First-principles data

Task: estimate the rigid-ion Morse (force field) result for cuprite Cu2O (+2.4% biaxial strain in the (111) plane).
Answer: strain energy 5.314 meV atom⁻¹ and direction-averaged in-plane stress σip (positive for tension) 2.969 GPa

Task: estimate the rigid-ion Morse (force field) result for GdAlO3 [P3m1] (remark: doubtful: it relaxed to a cell whose proportions differ from the given one's by over 8%).
Answer: V/N 11.9 Å3/atom
When GdAlO3 (Pnma) is measured, the volume is 10.38 Å³/atom (295 K, diffraction).

Task: estimate the PET-OMAD-S (machine-learned potential) result for Cd6Se5Te [R3] (+1% uniaxial strain along [0001]).
Answer: V/N 29.2 Å3/atom

Task: estimate the LAK result for Cd3Mg [R-3m].
Answer: density of states N(E) averaged over approximately EF ± 0.2 eV 0.347 states/eV per atom and ⟨vF⟩ 11.14 10⁵ m/s

Task: estimate the PBE+D3(BJ) result for InVTe4 [P-6m2] (remark: doubtful).
Answer: E_f -0.07 eV/atom

Task: estimate the PET-OMat-S+D3(BJ) (machine-learned potential) result for willemite-II Si3N4 [I-43d] (-0.75% uniaxial strain along [111]).
Answer: strain energy 0.874 meV atom⁻¹ and uniaxial stress σ (positive in tension) -3.886 GPa

Q: What does rVV10 give for SnGe7Se8 [Cm] (+2.4% biaxial strain in the (001) plane)?
A: The hole effective mass (harmonic mean over directions) is 0.565 m_e, the strain energy is 7.013 meV atom⁻¹ and the direction-averaged in-plane stress σip (positive for tension) is 1.721 GPa.

Q: What does SCAN give for PbSi2 [Cm]?
A: The density of states N(E) averaged over approximately EF ± 0.4 eV is 0.193 states/eV per atom.

Q: What does PET-OMAD-S (machine-learned potential) give for SrGa2 [P6/mmm] (+1.6% uniaxial strain along [1-100])?
A: The V/N is 25.2 Å3/atom.

Q: What does vdW-DF-C09 give for KFeF3 [I4/mcm]?
A: The magnetization M is 0.80 Bohr magnetons per atom.

Task: estimate the PBE result for TaTiN [P4/nmm] (-0.5% biaxial strain in the (100) plane).
Answer: density of states N(E) averaged over approximately EF ± 0.2 eV 0.972 states/eV per atom

Task: estimate the rigid-ion Morse (force field) result for BaSrZrSnO6 [F-43m] (+1.5% uniaxial strain along [001]).
Answer: V/N 14.3 Å3/atom

Task: estimate the PW91 result for scheelite-type YVO4.
Answer: V/N 12.1 Å3/atom
In experiments on YVO4 (I41/amd), the volume is 13.28 Å³/atom (diffraction).

Q: What does MACE-MPA-0 (machine-learned potential) give for defect chalcopyrite CdAl2Te4 (-2% uniaxial strain along [100])?
A: The V/N is 33.9 Å3/atom.

Task: estimate the LDA result for stannite CuZn2GaS4 (+1.5% uniaxial strain along [001]).
Answer: V/N 18.3 Å3/atom
In the lab, unstrained CuZn2GaS4 (I-42m) shows a volume of 19.03 Å³/atom (299 K, diffraction).

Task: estimate the PBE+D3(BJ) result for TaPtSe4 [C2/c].
Answer: distance from selenium to the closest atom in its first coordination shell 2.494 Å and maximum distance from Se to its first-shell neighbors 2.659 Å

Q: What does MACE-MPA-0 (machine-learned potential) give for ZrNb2N3 [I4/mmm]?
A: The V/N is 11.5 Å3/atom.

Q: What does LDA give for AgBiNF [P3m1] (remark: doubtful: it includes the strain energy of another functional's geometry)?
A: The E_f is -0.23 eV/atom.

Task: estimate the LDA result for InSbSeTe2 [P2_1/m] (on the lattice of BiSbSeTe2).
Answer: calculated band gap 0.00 eV

Task: estimate the GFN1-xTB (tight binding) result for SnZrNb2S8 [P3m1] (remark: doubtful: it relaxed to a cell whose proportions differ from the given one's by over 8%).
Answer: V/N 17.6 Å3/atom

Task: estimate the r²SCAN result for Pb3Hf2SnO9 [P4/mmm] (remark: doubtful).
Answer: hole effective mass (harmonic mean over directions) 1.677 m_e

Task: estimate the PET-MAD-S 1.6 (machine-learned potential) result for MgZnO2 [Cm] (+2% biaxial strain in the (100) plane, other dimensions held).
Answer: strain energy 8.717 meV atom⁻¹ and direction-averaged in-plane stress σip (positive for tension) 5.702 GPa

Q: What does PBEsol give for TaNb3C4 [C2/m] (at 4.5 GPa)?
A: The V/N is 10.8 Å3/atom.

Q: What does WC give for LaYTi2O6 [Pm] (remark: doubtful: it includes the strain energy of another functional's geometry)?
A: The E_f is -3.10 eV/atom.